Calculated properties

As measured, AgBiP2Se6 (R-3) has a smallest direct gap of 1.67 eV (at 20 K, by thermoreflectance, on a thin flake). With B3LYP, we obtain for AgBiP$_{2}$Se$_{6}$ (R$\bar{3}$) (at the r2SCAN+rVV10 geometry) (remark: it relaxed far from the starting structure) a calculated E$_{g}$ (direct) of 2.41 eV.

With r2SCAN, we obtain for rock-salt VO (Fm-3m) a calculated E$_{g}$ (direct) of 1.90 eV.

When BiTeCl (P63mc) is measured, the band gap is 0.7 eV (polar hexagonal layered, optical spectroscopy). Calculations on BiTeCl (bismuth telluride chloride) (P6$_{3}$mc) with HSE06, corrected for spin-orbit coupling yield a calculated E$_{g}$ (direct) of 1.14 eV.

In experiments on Ba5Nb4O15 (P-3m1), the smallest direct gap is 3.9 eV (powder, diffuse reflectance). With rVV10, we obtain for Ba5Nb4O15 (P-3m1) a calculated E$_{g}$ (direct) of 2.71 eV.

In the lab, NiWO4 (P2/c) shows a smallest direct gap of 3.0 eV (nanostructure, UV-Vis-NIR absorbance). With B3LYP, we obtain for NiWO4 (P2/c) a calculated E$_{g}$ (direct) of 4.25 eV.

In experiments on PtS (P42/mmc), the band gap is 0.64 eV (thermal gap). Calculations on PtS (platinum monosulfide) (P4$_{2}$/mmc) (r2SCAN-optimized structure) with PBEsol-1/2 yield a calculated E$_{g}$ (direct) of 0.61 eV.

Experimentally, BiSCl (Pnma) has a band gap of 1.89 eV (SbSI type). With HSE06, we obtain for demicheleite-(Cl) (bismuth sulfide chloride) (remark: it relaxed far from the starting structure) a calculated E$_{g}$ (direct) of 2.72 eV.

Experimentally, CsGeB3O7 (Pna21) has a band gap of 5.76 eV. With r2SCAN, we obtain for CsGeB3O7 (Pna21) a calculated E$_{g}$ (direct) of 5.52 eV.